DFT results

tetragonal CuInOTe [No. 129]; DFT (PBEsol); volume: 18 Å³/atom
rhombohedral Ta<sub>7</sub>Cu<sub>6</sub> [No. 166], +1% biaxial strain in the (0001) plane; r2SCAN meta-GGA; lattice constant a: 5.010 Å; lattice constant c: 27.14 Å; density: 13.91 g/cm³; mean distance to the nearest neighbour: 2.581 Å; shortest distance from Cu to its first shell of neighbours: 2.459 Å; longest distance from Cu to its first shell of neighbours: 3.031 Å
cubic NaMoIn<sub>2</sub>F<sub>6</sub> [No. 225]; HSE06 hybrid DFT; volume: 16 Å³/atom
B2 NiMn [No. 221], +0.5% biaxial strain in the (001) plane; OFR2; net magnetic moment: 2.2 μB/atom
hexagonal SrCuSi [No. 194]; PET-OMat-S (machine-learned potential); volume: 23 Å³/atom
Sc2Pd4ZnIn [C2/m], C2/m order; r2SCAN meta-GGA; density: 8.657 g/cm³; mean distance to the nearest neighbour: 2.740 Å; lattice constant a: 7.925 Å; lattice constant b: 13.57 Å; lattice constant c: 7.940 Å; β of the conventional cell: 110.3 °
triclinic C<sub>13</sub>H<sub>16</sub>Ru [No. 2], at 4 GPa; rVV10; volume: 7 Å³/atom; vs lab value: C13H16Ru (P-1) at ambient pressure: volume = 8.54 Å³/atom (100 K, diffraction)
cubic NbS [No. 225]; HSE06 hybrid DFT; theoretical band gap: 0.0 eV
wurtzite-derived Mg<sub>2</sub>PN<sub>3</sub>, +2.4% biaxial strain in the (100) plane, other dimensions held; SCAN; theoretical band gap: 3.9 eV; vs lab value: unstrained Mg2PN3 (Cmc21): band gap = 5.0 eV (powder, diffuse reflectance)
rhombohedral Pt<sub>3</sub>Te<sub>2</sub> [No. 155], +1.5% biaxial strain in the (11-20) plane; HSE06 hybrid DFT; theoretical band gap: 0.0 eV
TaW3S7Te [P3m1]; r²SCAN+D3(BJ); lattice constant a: 3.249 Å; lattice constant c: 25.12 Å; density: 7.843 g/cm³; mean distance to the nearest neighbour: 2.449 Å
Mn2PtCu8 [C2/m]; r2SCAN meta-GGA (remark: not the ground state); density: 9.804 g/cm³; mean distance to the nearest neighbour: 2.554 Å; lattice constant a: 13.18 Å; lattice constant b: 3.719 Å; lattice constant c: 5.852 Å; β of the conventional cell: 106.2 °
rhombohedral As<sub>2</sub>Te<sub>3</sub>, +1.6% uniaxial strain along [0001]; HSE06+D3; theoretical band gap: 0.5 eV; vs lab value: unstrained As2Te3 (amorphous): optical gap = 0.82 eV (298 K, Tauc extrapolation, optical absorption)
tetragonal Zn<sub>3</sub>Se<sub>2</sub>Te [No. 119]; WC; hole mass (harmonic mean over directions): 0.179 m_e; median energy of the optical transitions: 4.712 eV
trigonal Fe<sub>2</sub>Co<sub>3</sub>Ge [No. 164]; DFT-LDA; density of states within about 0.2 eV of the Fermi level: 1.062 states/eV per atom; spin polarisation near the Fermi level: -59.95 %; largest spin moment on one atom: 2.611 μB; magnetocrystalline anisotropy (positive for an easy axis): -0.009 meV/atom; magnetocrystalline anisotropy per volume (positive for an easy axis): -0.130 MJ/m³; orbital moment of the most magnetic element: 0.085 μB
rhombohedral YInF<sub>6</sub> [No. 148]; DFT (PBEsol) (remark: doubtful); hole mass (harmonic mean over directions): 4.299 m_e